According to MACE-MPA-0 (machine-learned potential), Ni2AuSn in Fm-3m has a lowest zone-centre optic mode frequency (negative when imaginary) of 115.6 cm^-1. According to DFT-r2SCAN, YLu3Ag2O4 in Amm2 has a volume of 17.2 Å3/atom. At the DFT (LDA) level, TiCrC2 in R3m shows a density of states within about 0.2 eV of the Fermi energy of 0.083 states/eV per atom. At the DFT-r2SCAN level, C40 VSi2 in P6422 shows an electrical resistivity at 300 K of 50.4 micro-ohm cm. In the lab, it shows a resistivity of 66.5 μΩ cm (293 K). At the SevenNet-0 (machine-learned potential) level, InGeBi in Cm (remark: doubtful: it relaxed to a cell whose proportions differ from the given one's by over 8%) shows a K0 of 39 GPa. At the DFT-HSE06 level, Ir4Ni2AlIn5 in I4/mmm (remark: without LO-TO splitting) shows a highest-frequency Γ mode without LO–TO splitting of 279 cm^-1. According to DFT-r2SCAN, Rb2GeCl2Br4 in C2/m (remark: doubtful) has an average high-frequency dielectric constant of 3.165 and a directionally averaged long-wavelength refractive index of 1.779. According to SevenNet-l3i5 (machine-learned potential), MgCoMn3O8 in P63mc (remark: not the ground state) has a second-order elastic constant C44 of 38.18 GPa, a highest Γ-point phonon frequency of the simulation cell of 639.8 cm^-1, an enthalpy of mixing ΔH_mix from the P63mc end members Mg2Mn3O8 and Co2Mn3O8 of -1.099 meV per atom, a Poisson's ratio (Hill) of 0.326, a longitudinal sound velocity vl (polycrystalline) of 6.593 km s⁻¹ and a polycrystalline shear wave velocity of 3.349 km s⁻¹. At the DFT-PBEsol level, Ga6AlBi7 in R3m shows a second-order elastic constant C33 of 75.90 GPa, a second-order elastic constant C44 of 17.78 GPa, a Poisson's ratio (Hill) of 0.296, a longitudinal sound velocity vl (polycrystalline) of 3.103 km s⁻¹, a polycrystalline shear wave velocity of 1.670 km s⁻¹ and an elastic-constant Debye temperature TD of 175.2 K. At the DFT-PBEsol level, eta-AuSn4 in Ccce (+1.5% uniaxial strain along [100]) shows a volume of 25.0 Å3/atom. Experiment gives unstrained AuSn4 (Aea2) a volume of 24.84 Å³/atom (diffraction). According to r2SCAN+SOC, Ba2ZnIn3 in Cm has a density of states within about 0.2 eV of the Fermi energy of 0.455 states/eV per atom. At the SevenNet-0 (machine-learned potential) level, NaRb2TlBr6 in R-3 shows a ΔEf of -1.35 eV per atom.